DFT results

In the lab, CuInS2 (I-42d) shows a band gap of 1.53 eV (chalcopyrite). We ran DFT-HSE06 on roquesite (copper indium sulfide) and found that its calculated bandgap is 1.22 eV.
When InSc2Te (P63/mmc) is calculated with r²SCAN+rVV10, the shear modulus G is 32 GPa and the Young's modulus (Y) is 82 GPa.
We ran DFT-r2SCAN on Lu2CoAl3 (P63/mmc) and found that its shear modulus G is 73 GPa and its Young's modulus (Y) is 175 GPa.
Experimentally, TmCuW2O8 (P2/c) has a volume of 12.11 Å³/atom (diffraction). When TmCuW2O8 (P2/c) is calculated with DFT-r2SCAN, the cell volume per atom is 11.9 Å³/atom.
We ran RPBE on the (101) facet of AlDyIr (Pnma) and found that its energy of oxygen adsorption with the revised Perdew–Burke–Ernzerhof (RPBE) functional is -2.08 eV, its energy of carbon adsorption with the revised Perdew–Burke–Ernzerhof (RPBE) functional is 2.11 eV and its RPBE adsorption energy difference E_ads(C) − E_ads(O) is 4.196 eV.
In the lab, BaCu2Se2 (Pnma) shows a volume of 21.75 Å³/atom (diffraction). We ran r²SCAN+rVV10 on BaCu2Se2 (Pnma) and found that its cell volume per atom is 21.3 Å³/atom.
Measurements on As2GaK2Li (Cmce) find a volume of 24.63 Å³/atom (diffraction). We ran r²SCAN+rVV10 on As2GaK2Li (Cmce) and found that its cell volume per atom is 24.2 Å³/atom.
When the (111) facet of Sb2Sn4Zr3 (C2) is calculated with DFT-r2SCAN, the surface energy σ is 1.01 J/m^2.
When BaMgO8Si2Sr2 (P-3m1) is calculated with DFT-r2SCAN, the shear modulus G is 70 GPa and the Young's modulus (Y) is 173 GPa.
When K2Te2Zn (Ibam) is calculated with an optimally tuned hybrid (PBE-based, with a spin-orbit correction), the calculated energy difference ΔE_g between the smallest direct and fundamental band gaps using the optimally tuned (OT) hybrid is 0.21 eV.
We ran DFT-r2SCAN on AlGeMn6 (P4/mmm) and found that its total magnetic moment per atom is 0.69 μ_B/atom.
We ran DD-r²SCANH with spin-orbit coupling on LuO4Y (Cm) and found that its excess of the smallest direct bandgap over the fundamental bandgap at the DD-r2SCANH level is 0.15 eV.
We ran DFT-r2SCAN on Gd3OZr (Pm-3m) and found that its cell volume per atom is 23.6 Å³/atom.
We ran DFT-r2SCAN on the (11-21) facet of B2LaRu3 (P6/mmm) and found that its surface energy σ is 1.91 J/m^2.
We ran DFT-r2SCAN on Fe5Ge3Mn (P-31m) and found that its cell volume per atom is 12.6 Å³/atom.
We ran DFT-r2SCAN on the point defect H_i in As2HfNi4 (P42/mnm) and found that its interstitial hydrogen binding energy is -0.12 eV and its effective volume of one added hydrogen atom is 3.9 Å³.
We ran the study of a defect (r²SCAN+rVV10, against HSE06's band edges) on the point defect Fe_Si in silicon diselenide (P21/c) and found that its mid-gap defect formation energy in the most favourable chemical-potential limit is 0.68 eV.
When LiNd2RuO6 (P21/c) is calculated with DFT-HSE06 (remark: 4f levels left out), the calculated bandgap is 2.55 eV.
When the neutral point defect v_Zn in CeNi4Zn (P-6m2) is calculated with DFT-r2SCAN, the total magnetic moment difference (cell with one vacancy minus perfect cell) is 0.38 Bohr magnetons.
We ran r²SCAN+rVV10 on Cl8In2Mg3 (C2/m) and found that its total magnetic moment per atom is 0.00 μ_B/atom.
When Hf3Ru4Ta (Im-3m) is calculated with DFT-r2SCAN, the shear modulus G is 100 GPa and the Young's modulus (Y) is 261 GPa.
When the (21-31) facet of Cu3SSe3Ta (R3m) is calculated with DFT-r2SCAN (remark: may be polar), the surface energy σ is 0.64 J/m^2.
We ran DD-r²SCANH with spin-orbit coupling on defect chalcopyrite ZnGa2S4 (I-4) and found that its calculated bandgap is 4.06 eV.
When ScInSe2 (R-3m) is calculated with r²SCAN+rVV10, the compression modulus is 48 GPa.
We ran DFT-r2SCAN on the (01-12) facet of S32Sn15Zr (R-3m) and found that its surface energy σ is 0.42 J/m^2.
As measured, CaCu3Ti4O12 (Im-3) has an ordered moment of 1 μB (perovskite-like, powder, for Cu, neutron diffraction). When A-site-ordered perovskite calcium copper titanate is calculated with DFT-PBEsol, the highest magnetic moment on any atom is 0.53 Bohr magnetons, the μ_0M is 0.00 T and the lowest energy among non-FM spin configurations, referenced to FM is -18 meV per magnetic atom.
When ordered Mg0.5Hg0.5Te (I-42d) is calculated with r²SCAN+rVV10, the formation energy from the elements is -0.58 eV/atom.
When a dilute solid solution of copper in C15 Cr2Ti is calculated with DFT-r2SCAN, the enthalpy of solution of Cu is 0.77 eV, the Cu solution enthalpy at saturation is 1.12 eV, the lattice volume change per dissolved copper atom is 0.4 Å³ and the heat of solution at saturation minus that from the element is 0.35 eV.
We ran r²SCAN+rVV10 on FeSbTe (P21/c) and found that its shear modulus G is 86 GPa and its Young's modulus (Y) is 204 GPa.
We ran revTPSS on Mg4Ni (I4/m) and found that its mass density is 2.78 g/cm3 and its total density of states (TDOS) at E_F is 0.35 per eV per atom.
We ran HSE06+D3 on BaCu2Te2 (Pnma) and found that its calculated bandgap is 1.15 eV.
When the (0001) facet of CaSn4Te5 (R-3m) is calculated with r²SCAN+rVV10, the surface energy σ is 0.41 J/m^2.